Computed values

FeRh₄Ge₃ (No. 123) by PET-OMat-S (machine-learned potential) (remark: without LO-TO splitting) => ω_max(Γ) 219 cm-1
BaCo₂Sn₂ (No. 139), using the BaIr₂Sn₂ cell parameters by hybrid DFT (HSE06) (remark: doubtful: the run may have ended in a false, metastable or unconverged electronic or spin state) => D(E) averaged from about 0.2 eV below to about 0.2 eV above EF 0.383 states/eV per atom, DOS spin polarization near EF -36.97 %, largest atomic spin magnetic moment 2.364 μ_B
Ag₂HgSiS₂Se₂ (No. 42) by TASK (remark: doubtful) => hole conductivity effective mass (directional harmonic mean) 0.748 m0
ordered W₀.₇₅Mo₀.₂₅S₀.₅Se₁.₅ (No. 156), -0.75% isotropic strain within the (0001) plane by r²SCAN+D3(BJ) (remark: without LO-TO splitting) => ω_max(Γ) 429 cm-1
Ga₃Bi₃Te₄Se₂ (No. 2) by DFT (PBEsol) => bulk modulus B0 40 GPa
Ti4WC4 (I4/m) by PET-OMat-S (machine-learned potential) => minimum optical phonon frequency ω_min at the Γ point (imaginary modes negative) 140.6 cm-1
Cs₂MgCl₄ (No. 139) by EV93 => one-third of the trace of the high-frequency dielectric tensor 2.548, directionally averaged long-wavelength refractive index 1.596, optical anisotropy Δn (ne − no) -0.014
potassium pentafluoroaluminate (K₂AlF₅) (No. 123) by DFT (r2SCAN) => minimum optical phonon frequency ω_min at the Γ point (imaginary modes negative) 99.02 cm-1, one-third of the trace of the high-frequency dielectric tensor 1.808, directionally averaged long-wavelength refractive index 1.345, optical anisotropy Δn (ne − no) 0.023
CdPbSb₂ (No. 122) by TASK => D(E) averaged from about 0.4 eV below to about 0.4 eV above EF 0.101 states/eV per atom
lithium indium telluride (LiInTe₂) (No. 156) by DFT (PBEsol) => minimum optical phonon frequency ω_min at the Γ point (imaginary modes negative) 44.23 cm-1
α-quartz silica, -1% isotropic strain within the (0001) plane by Vashishta (force field) => average volume per atom 12.4 A^3/atom; vs measured: unstrained SiO2 (P3121): volume = 12.62 Å³/atom (diffraction)
CaSn₂O₅ (No. 15) by DFT (r2SCAN) => average electron effective mass 0.32 m0
Ag₂CuSbSe₄ (No. 121) by PET-OMat-S (machine-learned potential) => C44 20.24 GPa, Poisson's ratio (Hill) 0.380, polycrystalline longitudinal sound velocity 3.485 km/s, speed of sound (shear waves, polycrystal) 1.534 km/s, θD from the mean sound velocity 172.8 K
Ca₃MgPNI₂ (No. 6) by DFT-LDA => calculated band gap 1.66 eV
SrZn₃Al (No. 107) by DFT (r2SCAN) => average volume per atom 20.5 A^3/atom
Sr₄PtAu (No. 123) by DFT (r2SCAN) => minimum optical phonon frequency ω_min at the Γ point (imaginary modes negative) 37.59 cm-1
MgCd3S2Se2 (Fmm2) by DFT-LDA => calculated band gap 0.98 eV
HgCu₄ (No. 87), uniaxial [110] strain of +2% by DFT (r2SCAN) => D(E) averaged from about 0.2 eV below to about 0.2 eV above EF 0.274 states/eV per atom, E(ε) − E(0) 1.208 meV/atom, uniaxial stress (+ tensile, − compressive) 1.301 GPa
Mg₃Cd₂ZnTe₆ (No. 156) by r²SCAN+D3(BJ)-ATM => average volume per atom 32.9 A^3/atom
2H-MoTe2 (P63/mmc), +4.5% shear strain between [1-100] and [0001] by r²SCAN+rVV10 => E(ε) − E(0) 2.799 meV/atom, σ_shear 0.711 GPa
barium carbonate (BaCO₃) (No. 12) by hybrid DFT (HSE06) => calculated band gap 5.97 eV
Mg₂RuSn (No. 194) by DFT (r2SCAN) => formation energy from the elements -0.18 eV/atom
C₂BrNO (No. 2), P = 3 GPa by r²SCAN+D3(BJ) (remark: without LO-TO splitting) => ω_max(Γ) 2299 cm-1
Ga₃YN₄ (No. 160) by DFT (r2SCAN) => calculated minimum direct energy gap 1.839 eV
Ba₄LiAg₃P₄ (No. 44) by hybrid DFT (HSE06) (remark: doubtful: two programs disagree under PBEsol) => calculated band gap 1.01 eV
CsRb₂ReO₄ (No. 82), biaxially strained by +2.4% in the (001) plane, cell otherwise fixed by DFT-LDA => calculated band gap 1.83 eV
Y2ScZn (P4mm) by DFT (PBEsol) => ρ(300 K) 75.8 micro-ohm cm
BaLa₂SnO₆ (No. 146), uniaxial [0001] strain of -1.5% by DFT (r2SCAN) => static dielectric constant 18.1
ZrTiSnSe6 (P3m1) by HLE17 => calculated band gap 0.35 eV
RbAuH₂ (No. 166) by hybrid DFT (HSE06) => theoretical density 4.530 g/cm³, nearest-neighbor distance averaged over all atoms 1.968 Å, unit-cell parameter a 4.833 Å, lattice constant c 15.47 Å, avg. NN distance at the Rb site (6 neighbors) 2.943 Å
Zr₂AlC (No. 160) by HSE12 => calculated band gap 0.00 eV
TlInCd₂F₄Cl₂ (No. 107), P = 1 GPa by DFT (r2SCAN) => average volume per atom 20.7 A^3/atom